Computed values

Within LAK, Ag2GeS3 [Cmc21] is found to have a length of lattice vector a of 12.190 Å, a unit-cell edge length b of 7.222 Å and a length of lattice vector c of 6.521 Å. As measured, it has a = 11.79, b = 7.075, c = 6.342 Å (powder XRD refinement, on the paper's own axes).

CsCl-type TlBr was studied in r²SCAN, where its heat of formation equals -1.0 eV atom⁻¹. As measured, TlBr (Pm-3m) has a formation enthalpy of -41.4 kcal/mol, or -0.898 eV/atom (single crystal, 298 K).

layered LiCoO2 [R-3m] was studied in PBE+U, Reuss's bound, as under hydrostatic pressure, where its bulk modulus K equals 142 GPa. In experiments on it, the bulk modulus is 149.2 GPa.

scheelite-type BaMoO4 [I41/a] was studied in revPBE, where its total (electronic + ionic) dielectric constant equals 12. When it is measured, the static permittivity is 9.3 (ceramic, microwave frequency).

Within RPBE, InN is found to have a length of lattice vector a of 3.611 Å and a length of lattice vector c of 5.836 Å. Measurements on it find a = 3.54 Å (wurtzite, 298 K).

Within PET-OMATPES (a learned potential that was trained on r²SCAN), at its own relaxed structure and not DFT's, Heusler Rh2CuSn [Fm-3m, #225] is found to have a heat of formation of -0.4 eV atom⁻¹.

CaZn2 [Imma, #74] was studied in vdW-DF3-opt2, where its single-crystal elastic constant C33 equals 71.8 GPa, its single-crystal elastic constant C44 equals 22.4 GPa and its single-crystal elastic constant C66 equals 16.6 GPa.

Within RPBE, Ba2GdInTe5 [Cmc2_1, #36] is found to have a heat of formation of -1.3 eV atom⁻¹.

Ta2AlC MAX phase was studied in r²SCAN-L (remark: the same as without the splitting, since it is a metal in r²SCAN-L), where its highest Γ-point phonon frequency including LO-TO splitting equals 650 cm-1.

Within HSE, rock-salt BaS [Fm-3m, #225] (on the r2SCAN+rVV10 structure) (remark: on the structure from r²SCAN+rVV10) is found to have an ion-clamped dielectric constant of 4.29. Measurements on it find an electronic permittivity of 4.64 (rock-salt).

Within r²SCAN0, perovskite GdMnO3 is found to have a calculated Eg^dir of 3.12 eV.

BaPd(IO3)4 [P1, #1] was studied in LAK, where its heat of formation equals -0.8 eV atom⁻¹.

Within rev-vdW-DF2, calcite-type VBO3 [R-3c] is found to have a magnetic moment per atom of 0.4 μ_B/atom. Measurements on it find a net moment of 0.362 μB/atom (from static magnetisation).

phenacite-type Li2WO4 was studied in B3LYP, where its heat of formation equals -2.5 eV atom⁻¹. When it is measured, the formation enthalpy is -1603 kJ/mol, or -2.373 eV/atom.

monazite-type LaVO4 was studied in revPBE, where its calculated bandgap equals 3.5 eV. Experiment gives it a band gap of 3.5 eV (monoclinic monazite, powder).

wurtzite GaN [P63mc] was studied in r²SCAN-L, where its length of lattice vector a equals 3.199 Å and its length of lattice vector c equals 5.214 Å. In the lab, it shows a = 3.19, c = 5.189 Å (wurtzite, 298 K).

Within MS2, half-Heusler TiNiSn [F-43m] is found to have a calculated Eg^dir of 1.30 eV.

pyrite-type MnTe2 was studied in vdW-DF-cx, where its heat of formation equals -0.1 eV atom⁻¹. When MnTe2 (Pa-3) is measured, the formation enthalpy is -123.4 kJ/mol, or -0.4263 eV/atom (cubic, 298 K).

wolframite-type MgWO4 was studied in PBE0, where its cell volume per atom equals 11 Å3/atom. Measurements on it find a volume of 11.00 Å³/atom (diffraction).

AgTe [Pnma, #62] was studied in B3LYP (remark: it relaxed far from the starting structure), where its calculated bandgap equals 0.8 eV. Measurements on it find a band gap of 0.73 eV (orthorhombic).

rock-salt YbTe (on the r2SCAN+rVV10 structure) was studied in HSE, where its calculated Eg^dir equals 1.40 eV.

α-InCl [P2_13, #198] was studied in GGA-PBE, where its length of lattice vector a equals 12.598 Å. When it is measured, a = 12.373 Å (β (yellow, cubic)).

Within vdW-DF-cx, cubic Hf3N4 [I-43d, #220] is found to have a length of lattice vector a of 6.662 Å. In the lab, Hf3N4 (I-43d) shows a = 6.702 Å (powder).

filled skutterudite EuOs4Sb12 was studied in B3LYP, where its calculated bandgap equals 0.6 eV.

Sr2Si5N8 [Pmn2_1, #31] (on the r2SCAN structure) was studied in QSGW with the vertex, where its calculated bandgap equals 5.8 eV. Experimentally, it has an optical gap of 4.4 eV (approximate, reflection spectrum).

Na2O [Fm-3m] was studied in BLYP, where its cell volume per atom equals 15 Å3/atom. In experiments on Na2O (Fm-3m), the volume is 14.25 Å³/atom (diffraction).

Within r²SCAN0, orthorhombic CsPbBr3 is found to have a cell volume per atom of 40 Å3/atom. As measured, it has a volume of 39.83 Å³/atom (diffraction).

Within r²SCAN+D4, tetragonal spinel Mn3O4 is found to have a heat of formation of -2.1 eV atom⁻¹. Measurements on it find a formation enthalpy of -1387 kJ/mol (298 K).

Within HSE, Li2BeF4 [R-3, #148] is found to have a calculated bandgap of 10.0 eV.

Within GGA-PBEsol, chalcopyrite CdGeP2 [I-42d, #122] is found to have an ion-clamped dielectric constant of 12.9. As measured, CdGeP2 (I-42d) has an electronic permittivity of 9.85 (chalcopyrite).

Ca3Fe2Si3O12 garnet was studied in PBEsol, at 300 K with vibrations, on the crystal relaxed again in that, where its cell volume per atom equals 11 Å3/atom. In the lab, Ca3Fe2Si3O12 (Ia-3d) shows a volume of 10.97 Å³/atom (293 K, diffraction).

rock-salt NaH was studied in RPBE, where its heat of formation equals -0.1 eV atom⁻¹. In the lab, it shows a formation enthalpy of -13.7 kcal/mol (rock-salt, 298 K).